At the LDA level, Si_P (4-fold site) in molybdenum diphosphide (Cmc2_1) (1 in 24) shows a density of states within about 0.4 eV of the Fermi level of 0.210 states/eV per atom.

According to LDA, As_S in SnPtSSe3 (P3m1) (1 in 4) has a density of states within about 0.4 eV of the Fermi level of 0.206 states/eV per atom.

At the r2SCAN+rVV10 level, LiAuSn (P6_3/mmc) shows a density of states within about 0.4 eV of the Fermi level of 0.270 states/eV per atom.

At the PBE level, As_Te in B2CTe (R3m) (14.3% As) shows a density of states within about 0.4 eV of the Fermi level of 0.177 states/eV per atom.

According to PBEsol, neutral C_i in Al3In (I4/mmm) (36-atom cell) has a density of states within about 0.4 eV of the Fermi level of 0.437 states/eV per atom.

According to r2SCAN, stannite copper manganese tin sulfide has a density of states within about 0.4 eV of the Fermi level of 0.079 states/eV per atom, a spin polarisation near the Fermi level of 10.81 % and a largest spin moment on one atom of 4.228 μB. When it is measured, the ordered moment is 4.28 μB (single crystal, for Mn, 2 K, single-crystal neutron diffraction).

According to LDA, a neutral Ni vacancy (site 1 of 2) in Ni3Al5 (C2/m) (32-atom cell) has a density of states within about 0.4 eV of the Fermi level of 0.423 states/eV per atom.

At the r2SCAN level, BaCaTiNbO6 (P4mm) shows a density of states within about 0.4 eV of the Fermi level of 0.216 states/eV per atom.

According to PBE, W2Ga5 (P4/mbm) has a density of states within about 0.4 eV of the Fermi level of 0.419 states/eV per atom.

At the r2SCAN level, neutral B_i in ZrNb3B8 (P6/mmm) (24-atom cell) shows a density of states within about 0.4 eV of the Fermi level of 0.277 states/eV per atom.

At the vdW-DF-cx level, Sr3Hf2TaO9 (P4/mmm) (remark: doubtful: the average over energy may be far from the value at the Fermi level itself, and can even change the other way) shows a density of states within about 0.4 eV of the Fermi level of 0.141 states/eV per atom.

At the PBEsol level, hexagonal Ta5Si3 (P63/mcm) shows a density of states within about 0.4 eV of the Fermi level of 0.619 states/eV per atom.

At the PBEsol level, Br_Te in PtTe (R-3m) (under +1% of biaxial strain in the (0001) plane, 1 in 14) shows a density of states within about 0.4 eV of the Fermi level of 0.448 states/eV per atom.

At the PBEsol level, selenospinel CuRh2Se4 (remark: doubtful) shows a density of states within about 0.4 eV of the Fermi level of 0.436 states/eV per atom.

According to PBE, a (10-10) slab of WAs (P6_3mc) (10.5 Å film) has a density of states within about 0.4 eV of the Fermi level of 0.502 states/eV per atom.

At the PBE level, Cs substituting for Rb in RbBi2 (Fd-3m) (1 in 8) (remark: doubtful) shows a density of states within about 0.4 eV of the Fermi level of 0.454 states/eV per atom.

At the LAK level, covellite cupric sulfide shows a density of states within about 0.4 eV of the Fermi level of 0.298 states/eV per atom.

At the r2SCAN+rVV10 level, NiIrGe (P4/nmm) (remark: doubtful: the average over energy may be far from the value at the Fermi level itself, and can even change the other way) shows a density of states within about 0.4 eV of the Fermi level of 0.789 states/eV per atom.

According to PBE, neutral Va_I in Hf2Si2PI (P4mm) (24-atom cell) has a density of states within about 0.4 eV of the Fermi level of 0.364 states/eV per atom.

According to PBEsol, neutral Va_Mg (next to 8 Cu and 4 Mg) in Mg3Cu5 (C222) (32-atom cell) has a density of states within about 0.4 eV of the Fermi level of 0.316 states/eV per atom.

According to PBEsol, a neutral Ta vacancy (site 1 of 2) in Ta2Mo2AsP3 (Cm) (24-atom cell) has a density of states within about 0.4 eV of the Fermi level of 0.366 states/eV per atom.

At the rev-vdW-DF2 level, PtSSe (P3m1) (remark: doubtful) shows a density of states within about 0.4 eV of the Fermi level of 0.199 states/eV per atom.

At the PBEsol level, Pt_Ag in Lu2IrAgBi2 (R3m) (1 in 4) shows a density of states within about 0.4 eV of the Fermi level of 0.181 states/eV per atom.

At the PBEsol level, Zr8C3N5 (Cm) shows a density of states within about 0.4 eV of the Fermi level of 0.271 states/eV per atom.